DFT results

Within GGA-PBEsol, a neutral Co vacancy in Fe7Co in Im-3m (32-atom cell) is found to have a mean outward NN displacement Δr around the defect of -0.064 angstrom and a largest displacement of a host atom of 0.064 angstrom.

Bi substituting for Mn in MgMnTe2 in P-4m2 (1 in 8) was studied in GGA-PBE, where its total magnetization of the cell equals 4 μ_B and its largest local magnetic moment (spin contribution) equals 4.194 μ_B.

δ-Ni2Al3 was studied in LDA, where its N(E) within ~0.2 eV of E_F equals 0.259 states/eV per atom.

A neutral missing indium atom (v_In) in ordered In0.5Al0.5N in #166 (28-atom supercell, elemental reference states) was studied in SevenNet-l3i5 (machine-learned potential), where its formation energy E_f equals 2.35 eV.

Within GGA-PBEsol, a neutral O vacancy in rhombohedral AlLaO3 in R-3c (40-atom cell, from the pure elements) is found to have a formation energy E_f of 6.32 eV.

Mo2WSi6 in #21 was studied in PET-MAD-S 1.6 (machine-learned potential), where its bulk modulus B equals 187 GPa.

nickeline (NiAs) in #194 was studied in vdW-DF-C09, where its average volume per atom equals 14.2 Å³/atom. Measurements on NiAs (P63/mmc) find a volume of 14.07 Å³/atom (diffraction).

A (010) slab of Rh2O3(II)-type In2O3 (5.5 Å slab) was studied in GGA-PBEsol, where its calculated minimum direct energy gap equals 0.677 eV. Experimentally, bulk In2O3 (Ia-3) has a band gap of 2.61 eV.

Within GGA-PBEsol, In2TeS2 in #9 is found to have an average distance from S to its 2 nearest neighbors of 2.471 angstrom and an average distance from Te to its 2 nearest neighbors of 2.806 angstrom.

A (010) slab of monoclinic HfO2 in #14 (10.3 Å slab) was studied in GGA-PBEsol, where its mean nearest-neighbour distance equals 2.025 angstrom, its film thickness (nucleus to nucleus) equals 9.337 angstrom and its shortest interatomic distance equals 1.911 angstrom.

An yttrium dopant on a barium site (Y_Ba) in frankdicksonite (BaF2) (1 in every 8 substituted) was studied in GGA-PBEsol (remark: doubtful), where its total magnetization of the cell equals 0.111 μ_B and its largest local magnetic moment (spin contribution) equals 0.002 μ_B.

Cd substituting for Al in MgCuAl2 in Cmcm (1 in 16) was studied in GGA-PBEsol, where its lattice parameter a equals 3.967 angstrom, its cell parameter along the b axis equals 9.255 angstrom, its unit cell dimension c equals 7.124 angstrom, its average distance from the impurity site to the 12 nearest atoms equals 2.888 angstrom and its volume change per atom equals 0.946 %.